Computed values

Ag4Cr2O5 (Fddd, No. 70) by r²SCAN → calculated E_g sampled on the k-grid (possibly larger than the full-zone gap, set to 0 when less than 0.1 eV) 0.00 eV
PtNi2 (I4/mmm, No. 139), ε_[110] = -1.6%, uniaxial by GGA-PBE → cell length a 2.665 Å, cell length c 10.64 Å, crystal density 13.74 g cm⁻³, mean nearest-neighbour distance 2.520 Å, shortest Ni–neighbor distance in the first coordination shell 2.464 Å, distance from nickel to the furthest atom in its first coordination sphere 2.665 Å
Ag2MnFeO3 (P212121, No. 19) by r²SCAN → largest single-site spin moment (m_max) 4.420 μ_B
Sn2SSe (Amm2), on the lattice of Pb2SSe by rVV10 → calculated energy band gap 0.6 eV
HfSi3O8 (C2, No. 5) by GGA-PBE → crystal density 2.954 g cm⁻³, mean nearest-neighbour distance 1.654 Å, cell length a 7.533 Å, b-axis lattice constant 7.673 Å, cell length c 7.600 Å, β (conventional cell) 90.04 deg
spinel cadmium dichromium tetraoxide (Fd-3m, No. 227), in the ferromagnetic phase by SCAN → calculated energy band gap 2.2 eV
HfMoCo4 (F-43m) by GGA-PBE → atomic volume 13 Å3/atom
TaTeSe, nanosheet, +2.4% in-plane uniaxial strain perpendicular to the shortest lattice vector by r²SCAN → transverse in-plane strain ε_trans -0.706 %
wurtzite AlAs (P63mc) by GW (G₀W₀@PBEsol) → calculated direct band gap 2.512 eV [expt.: AlAs (F-43m): smallest direct gap = 3.02 eV]
diantimony pentoxide (P21/c, No. 14), (100) biaxial strain, ε = +1.6% by GGA-PBEsol → atomic volume 12 Å3/atom [expt.: unstrained Sb2O5 (C2/c): volume = 11.37 Å³/atom (diffraction)]
CsPbCl3 (R3m), +1% biaxial strain in the (0001) plane, other dimensions held by GGA-PBEsol → total energy per atom referenced to zero strain 0.934 meV atom⁻¹, mean in-plane stress (negative in compression) 0.510 GPa
PtNi3TiSi (P3m1, No. 156) by GGA-PBEsol → crystal density 9.995 g cm⁻³, mean nearest-neighbour distance 2.393 Å, cell length a 4.107 Å, cell length c 10.17 Å, average distance from the Ti site to the atoms in its nearest-neighbour shell 2.541 Å